DFT results

At the PW91 level, cubic NiMnVSi (No. 216) (at 16 GPa) shows a net magnetic moment of 0.23 μB/atom. According to GGA-PBE, C14 Mn2Zr (+1.5% uniaxial strain along [11-20]) has a calculated band gap of 0.00 eV. At the MS2 level, a free-standing 2D crystal of Sb2Se2Te (remark: doubtful) shows an electron affinity of 4.70 eV. According to r2SCAN meta-GGA, wurtzite SiGe (No. 186) has a shear modulus (Hill average) of 63.51 GPa, a Young's modulus (Hill average) of 152.9 GPa, an energy relative to the Cm structure of 22.87 meV/atom, a Poisson's ratio (Hill average) of 0.204 and a Vickers hardness (empirical estimate) of 9.590 GPa. According to rVV10, TiPdTe4 (P2/m) has a density of states within about 0.4 eV of the Fermi level of 0.621 states/eV per atom. At the r2SCAN+rVV10 level, a free-standing 2D crystal of Hf2SSe3 shows a hole mass (harmonic mean over directions) of 0.214 m_e. At the r2SCAN meta-GGA level, monoclinic NbTaAsP (No. 8) shows a volume of 16.6 Å³/atom. At the MACE-MPA-0 (machine-learned potential) level, rhombohedral Al6GaAs6Sb (No. 160) shows a formation energy of -0.41 eV/atom. At the GGA-PBEsol level, orthorhombic Ni7Co2Fe2Mn (No. 38) shows a density of states within about 0.4 eV of the Fermi level of 0.914 states/eV per atom, a spin polarisation near the Fermi level of -25.73 % and a largest spin moment on one atom of 3.009 μB. At the RPBE level, monoclinic ZrHf2CN2 (No. 5) (C2 order) (remark: doubtful: it includes the strain energy of another functional's geometry) shows an energy relative to the Imm2 order of 0.459 meV/atom. At the GGA-PBE level, NaTaOH3 (P-1) shows a density of states within about 0.4 eV of the Fermi level of 0.124 states/eV per atom. At the PET-MAD-S 1.6 (machine-learned potential) level, orthorhombic Mg3SSe2 (No. 44) (remark: without LO-TO splitting) shows a highest zone-center phonon frequency of 335 cm-1. According to AM05, Sr2InNbO6 (Amm2) has a calculated smallest direct gap of 3.067 eV. According to GGA-PBE, monoclinic vanadium pentoxide (No. 12) (on the lattice of Ta2O5) (remark: without LO-TO splitting) has a highest zone-center phonon frequency of 937 cm-1. As measured, unstrained V2O5 (layered V2O5 (PDF 41-1426), Pmmn) has a highest zone-centre phonon of 996 cm⁻¹ (powder, operando Raman spectroscopy). At the GGA-PBEsol level, tetragonal NiCo2 (No. 140) shows a volume of 11.1 Å³/atom. At the GGA-PBEsol level, Pb2ZrTaO6 (P4/mmm) (at 12 GPa) shows a density of states within about 0.2 eV of the Fermi level of 0.409 states/eV per atom. According to revPBE, monoclinic Ti3NbO8 (No. 12) has a net magnetic moment of 0.00 μB/atom. At the LDA (VWN) level, hexagonal VSSe (No. 187) shows a density of states within about 0.2 eV of the Fermi level of 0.998 states/eV per atom, a spin polarisation near the Fermi level of -4.25 % and a largest spin moment on one atom of 0.168 μB. At the PET-OMAD-S (machine-learned potential) level, rock salt sodium fluoride shows a volume of 12.6 Å³/atom. As measured, it has a volume of 12.44 Å³/atom (303 K, diffraction). According to MEAM (force field), rock-salt TiN (Fm-3m) (+0.75% uniaxial strain along [110]) has an energy relative to the unstrained cell of 0.693 meV/atom and a uniaxial stress, positive in tension of 3.086 GPa. According to DFT-LDA, trigonal MoWS2Se2 (No. 156) has a calculated smallest direct gap of 1.457 eV. In experiments on MoWS2Se2 (alloy, P63/mmc), the optical gap is 1.74 eV (nanostructure, UV-Vis absorbance). At the r2SCAN meta-GGA level, rhombohedral silver (No. 166) (at 2 GPa) shows a lattice constant a of 2.892 Å, a lattice constant c of 21.18 Å, a density of 10.51 g/cm³, a mean distance to the nearest neighbour of 2.884 Å, a shortest distance from Ag to its first shell of neighbours of 2.884 Å and a longest distance from Ag to its first shell of neighbours of 2.892 Å. Experiment gives Ag (cubic close-packed, Fm-3m) at ambient pressure a density of 10.5 g/cm³. At the GGA-PBEsol level, rhombohedral Li5AsCl2 (No. 166) (at 6 GPa) shows a calculated band gap of 0.34 eV. At the GGA-PBE level, cubic CsGeI3 (Pm-3m) shows a volume of 44.2 Å³/atom. Experimentally, CsGeI3 (R3m) has a volume of 42.79 Å³/atom (293 K, diffraction).